| Crystal | Space group | System | Method | Result | expt. |
|---|---|---|---|---|---|
| CoWOF6 | Cm | - | DFT (PBE) | formation energy per atom -2.24 eV/atom | - |
| ThCI | C2/m | - | r²SCAN+rVV10 | net spin moment 0.00 Bohr magnetons per atom | - |
| TlTaB$_{2}$O$_{6}$ | Cc, No. 9 | - | hybrid DFT (HSE06) | calculated E$_{g}$^dir 5.20 eV | - |
| Mn$_{3}$SeS$_{2}$ | P-62m, No. 189 | - | DFT (r2SCAN) | net spin moment 0.00 Bohr magnetons per atom | - |
| KAgBr$_{3}$ | Pnma, No. 62 | - | HSEsol | net spin moment 0.00 Bohr magnetons per atom | - |
| Hg$_{2}$SiO$_{4}$ | P4$_{2}$/n, No. 86 | - | hybrid DFT (HSE06) | formation energy per atom -1.39 eV/atom | - |
| Cs$_{2}$RbAu$_{3}$ | P-3m1, No. 164 | - | DFT (r2SCAN) | theoretical density 6.94 g/cm³; formation energy with respect to competing phases 13 meV per atom; E$_{coh}$ per atom 2.40 eV/atom | - |
| CIPSe (CuInP$_{2}$Se$_{6}$) | P31c, No. 159 | - | r²SCAN+rVV10 | net spin moment 0.00 Bohr magnetons per atom | - |
| CsLi$_{4}$F$_{5}$ | P-42m, No. 111 | - | DFT (PBE) | V/N 15.2 A^3/atom | - |
| CuInGeS$_{4}$ | I-4, No. 82 | - | r²SCAN+rVV10 | net spin moment 0.00 Bohr magnetons per atom | - |
| Ca$_{2}$Ir$_{3}$Pt$_{6}$B$_{6}$ | P6/mmm, No. 191 | - | DFT (r2SCAN) | net spin moment 0.00 Bohr magnetons per atom | - |
| Pb$_{2}$Fe$_{5}$O$_{9}$ | C2/m, No. 12 | - | r²SCAN+U | calculated E$_{g}$^dir 0.87 eV | - |
| ScWO$_{4}$ | C2/m, No. 12 | - | hybrid DFT (HSE06) | calculated bandgap energy 1.94 eV | - |
| Cs$_{2}$SrSn$_{4}$ | P2$_{1}$/m, No. 11 | - | DFT (r2SCAN) | V/N 43.0 A^3/atom | - |
| scotlandite (lead sulfite) | - | - | r²SCAN+rVV10 | net spin moment 0.00 Bohr magnetons per atom | - |
| MoSCl | F-43m | - | DFT (r2SCAN) | incompressibility 65 GPa | - |
| CoVO4 | P2/c | no spin | DFT (r2SCAN) | V/N 9.0 A^3/atom | - |
| defect chalcopyrite cobalt thiogallate | - | - | DFT (r2SCAN) | net spin moment 0.00 Bohr magnetons per atom | - |
| Cs$_{2}$NiCoO$_{4}$ | C2, No. 5 | - | r²SCAN+U | V/N 17.7 A^3/atom | - |
| TiPtGa | P6$_{3}$/mmc, No. 194 | - | DFT (r2SCAN) | maximum local magnetic moment 0.64 Bohr magnetons; saturation magnetic polarisation J$_{s}$ 0.00 T; magnitude of the spin polarisation of the Fermi-level density of states 0.0 %; lowest energy among non-FM spin configurations, referenced to FM -6 meV per magnetic atom | - |
| YMn2AsN | Cmcm, no. 63 | - | DFT (r2SCAN) | V/N 15.0 A^3/atom | - |
| K3Au5Tl | Imma | - | DFT (PBE) | V/N 27.6 A^3/atom | volume 25.82 Å³/atom (293 K, diffraction) |
| Sn3(P2S6)S | R3 | - | r²SCAN+rVV10 | net spin moment 0.00 Bohr magnetons per atom | - |
| sodium orthothioborate (Na$_{3}$BS$_{3}$) | R-3c, No. 167 | - | DFT (PBE) | rigidity modulus 10.9 GPa; modulus of elasticity in tension 28 GPa | - |